## Ga3Ag3S3Te2Se (P31m, no. 157)
rev-vdW-DF2 results
calculated VBM–CBM gap: 0.00 eV

## Zn2CdMg2Te5 (R3m, no. 160)
DFT (PBEsol) results
electron band mass: 0.10 m₀

## Mo2W2SeS7 (P1, no. 1)
rVV10 results
volume per atom: 18.9 Å^3/atom

## ordered MgSe1.5S0.5 (Pm, no. 6)
DFT (PBEsol) results
remark: doubtful: it relaxed to a cell whose proportions differ from the given one's by over 8%
volume per atom: 23.4 Å^3/atom

## ordered Sr0.5Ca0.5Ag (Fm-3m, no. 225)
DFT (LDA) results
lowest ω_opt(Γ) (< 0 if imaginary): 57.82 cm^-1

## ZrNbZn6 (P4/mmm)
optB86b-vdW results
DOS within ~0.2 eV of EF: 0.529 states/eV per atom

## pyrochlore Hf2La2O7
DFT (r2SCAN) results
lowest ω_opt(Γ) (< 0 if imaginary): 51.41 cm^-1
orientationally averaged electronic relative permittivity εr,∞: 4.303
isotropically averaged refractive index n(λ → ∞): 2.074
double refraction (ne − no): 0.000

## GaKGeS4 (I-4, no. 82), constrained to the KGaSnS4 lattice
MACE-MPA-0 (machine-learned potential) results
remark: without LO-TO splitting
ω_max(Γ): 336 cm^-1

## ZnTi4 (I4/mmm, no. 139)
MACE-MPA-0 (machine-learned potential) results
formation energy from the elements: -0.08 eV atom⁻¹

## AgRhMo (Imm2, no. 44)
PET-OMat-S (machine-learned potential) results
volume per atom: 15.5 Å^3/atom

## Ti2W3Ta2 (R-3m, no. 166), constrained to the Ta2W3Mo2 lattice
hybrid DFT (HSE06) results
calculated VBM–CBM gap: 0.00 eV

## ordered Ta1.5Nb0.5W (P4/mmm, no. 123)
DFT (r2SCAN) results
DOS within ~0.2 eV of EF: 0.932 states/eV per atom
free-carrier plasma energy averaged over all directions: 6.903 eV
ħω_p,ab: 7.597 eV
free-carrier plasma energy in the c direction: 5.245 eV
ρ × λ (directional average): 6.406 10⁻¹⁶ Ω m²
ρ0λ within the basal plane: 5.224 10⁻¹⁶ Ω m²

## AlZnCuY (R3m, no. 160)
DFT (PBEsol) results
electron-phonon resistivity at 300 K: 26.6 uOhm cm

## CuMoZr2 (P4/mmm, no. 123), constrained to the Zr2MoAu lattice
hybrid DFT (HSE06) results
DOS within ~0.2 eV of EF: 0.740 states/eV per atom
average band velocity magnitude at EF: 4.335 10⁵ m/s

## CaRaBaSO6 (F-43m, no. 216)
PET-MAD-S 1.6 (machine-learned potential) results
remark: without LO-TO splitting
ω_max(Γ): 694 cm^-1

## TaYAs (I4/mmm, no. 139), +0.75% biaxial strain parallel to (001)
DFT (r2SCAN) results
DOS within ~0.2 eV of EF: 0.570 states/eV per atom
strain energy Es: 1.986 meV/atom
half-trace of the in-plane stress tensor (compression negative): 2.017 GPa

## Ba2Sr3Pd (Immm), -0.8% biaxial strain in the (001) plane
DFT (r2SCAN) results
lattice constant a: 4.466 angstrom
b: 5.998 angstrom
cell parameter along the c axis: 22.64 angstrom
D_calc: 3.526 g/cm^3
avg. NN distance rNN: 3.487 angstrom
smallest first-neighbour distance of barium: 4.421 angstrom

## MnPd3 (R-3m)
BEEF-vdW results
DOS within ~0.4 eV of EF: 0.894 states/eV per atom
spin polarization around the Fermi energy: -9.95 %
highest spin magnetic moment among all atomic sites: 4.042 μB
lab value: MnPd3 (I4/mmm): ordered moment = 4 μB (powder, for Mn, neutron diffraction)

## RhCu2Al4 (R-3m)
r2SCAN+SOC results
DOS within ~0.2 eV of EF: 0.419 states/eV per atom

## B2 MnNi
LAK results
volume per atom: 13.3 Å^3/atom
lab value: volume = 13.23 Å³/atom (diffraction)

## VGeO4 (I-4), -1% uniaxial strain along [001]
DFT (r2SCAN) results
magnetic moment: 0.17 μB/atom

## CuYBaSe3 (Cmcm, no. 63), -1% biaxial strain parallel to (001)
DFT (r2SCAN) results
remark: without LO-TO splitting
ω_max(Γ): 207 cm^-1

## Pt2TiS3Se3 (P3m1, no. 156)
optB86b-vdW results
volume per atom: 20.0 Å^3/atom

## Ta3B2 (P4/mbm)
PET-OMAD-S (machine-learned potential) results
G_VRH: 164.4 GPa
Young's modulus (Voigt–Reuss–Hill average): 403.7 GPa
second-order elastic constant C11: 472.9 GPa
second-order elastic constant C12: 124.7 GPa
second-order elastic constant C13: 153.6 GPa
second-order elastic constant C33: 418.1 GPa

## Ga4Ti2Lu (I4/mmm, no. 139), +1.2% axial strain in the [001] direction
DFT (r2SCAN) results
mean lateral strain ε_lat: -0.251 %

## Al2B2AsP3 (Pm, no. 6)
DFT (PBEsol) results
bulk modulus B0: 107 GPa

## AlCuNi (Amm2, no. 38), constrained to the NiCuGa lattice
DFT (PBEsol) results
DOS within ~0.2 eV of EF: 0.368 states/eV per atom

## CuSO4 (I-4, no. 82)
MACE-MPA-0 (machine-learned potential) results
remark: doubtful: it relaxed to a cell whose proportions differ from the given one's by over 8%
volume per atom: 14.4 Å^3/atom
lab value: CuSO4 (Pnma): volume = 11.27 Å³/atom (100 K, diffraction)

## SnNi6Hf (P4/mmm, no. 123)
DFT (r2SCAN) results
lattice constant a: 3.697 angstrom
cell parameter along the c axis: 7.353 angstrom
D_calc: 10.73 g/cm^3
avg. NN distance rNN: 2.606 angstrom

## SnCdS3 (R-3, no. 148), constrained to the ZnSnS3 lattice
HSE06+D3(BJ) results
remark: without LO-TO splitting
ω_max(Γ): 393 cm^-1

## SnCu2SiO6 (Pmm2, no. 25), [100], [010] shear strain component = +2.25%
hybrid DFT (HSE06) results
remark: not the ground state
calculated VBM–CBM gap: 2.76 eV

## AgBa2P (R-3m, no. 166)
DFT (LDA) results
remark: without LO-TO splitting
ω_max(Γ): 202 cm^-1